Computed values

With PBEsol, we obtain for tetragonal Ba2As (barium arsenide) in I4/mmm a volume per atom of 35.7 Å³/atom. When Ba2As (I4/mmm) is measured, the volume is 38.07 Å³/atom (diffraction).

Calculations on tetragonal ZnSe (zinc selenide) in P42/mnm with LDA yield an enthalpy of formation of -0.62 eV atom⁻¹. When ZnSe (F-43m) is measured, the formation enthalpy is -163 kJ/mol, or -0.8447 eV/atom (298 K).

Calculations on hexagonal NaZnSb (sodium zinc antimonide) in P63mc with PBEsol yield an a-axis length of 4.566 Å, a c of 7.369 Å, a density ρ of 5.245 g/cc and an average nearest-neighbor distance of 2.814 Å.

Calculations on ScAuO2 in R-3m (+1% biaxial strain in the (0001) plane) with r²SCAN yield a volume per atom of 14.1 Å³/atom.

With r²SCAN+D3(BJ), we obtain for CaIrO3-type GeMgO3 a theoretical band gap E_g of 3.78 eV. When GeMgO3 (Pbca) is measured, the optical gap is 5.68 eV (polycrystal, 295 K, diffuse reflectance).

With r²SCAN, we obtain for monoclinic Al2Ga4N4PSb in Cm a density ρ of 5.122 g/cc, an average nearest-neighbor distance of 2.022 Å, an a-axis length of 5.994 Å, a b lattice parameter of 10.38 Å, a c of 5.988 Å and a β angle of the conventional unit cell of 109.4 degrees.

With PBEsol, we obtain for CdZnTe2 in Pmc21 (+1.5% shear strain between [100] and [001]) (remark: doubtful) a direction-averaged optical dielectric constant of 8.761 and a static refractive index n(0) averaged over directions of 2.960.

Calculations on D022 Al3Ta ((100) plane strained biaxially by -1.5%) with rSCAN yield a DOS within ~0.2 eV of E_F of 0.143 states/eV per atom.

With PET-OMat-S (machine-learned potential), we obtain for monoclinic La3S3Se2TeTl3 in Cm a modulus of rigidity (Hill average) of 16.52 GPa, a Young's modulus (Voigt–Reuss–Hill average) of 42.00 GPa, a highest zone-center phonon frequency of the computed cell of 216.2 cm-1, an enthalpy of mixing ΔH_mix from the R3m end members LaTlSSe and LaTlSTe of 2.085 meV per atom, a Hill-averaged Poisson ratio of 0.271 and a longitudinal sound velocity v_l (polycrystalline) of 2.950 km/s.

Calculations on monoclinic AlAs2Ga2Sb in Cm with HSE06 yield a theoretical smallest valence-to-conduction band gap at the same k-point of 1.346 eV and a m_h* (harmonic average over directions) of 0.162 mₑ.

With LAK, we obtain for monoclinic Ge2Nb2O7 in C2/m a m_h* (harmonic average over directions) of 1.199 mₑ.

With HSE06, we obtain for tetragonal Mo-Ru-Ni compound MoRuNi2 in I4/mmm an enthalpy of formation of 0.12 eV atom⁻¹.

Calculations on orthorhombic Mo-Ni compound Mo3Ni in Cmmm with HSE06 yield a theoretical band gap E_g of 0.00 eV.

With MACE-MPA-0 (machine-learned potential), we obtain for monoclinic Mg4ZnCdS6 (magnesium zinc cadmium sulfide) in C2/m an enthalpy of formation of -1.10 eV atom⁻¹.

Calculations on tetragonal RuIrGe2 (ruthenium iridium germanide) in P4/mmm (using the RuNiGe2 cell parameters) with LDA yield a DOS within ~0.2 eV of E_F of 0.612 states/eV per atom and an average Fermi velocity of 4.042 10⁵ m/s.

With r²SCAN, we obtain for trigonal BaBrLuO6 in P312 (6 GPa) an a-axis length of 5.366 Å, a c of 5.288 Å, a density ρ of 6.147 g/cc, an average nearest-neighbor distance of 1.917 Å, a smallest first-neighbour distance of oxygen of 1.781 Å and a longest O bond length in the first coordination shell of 1.781 Å.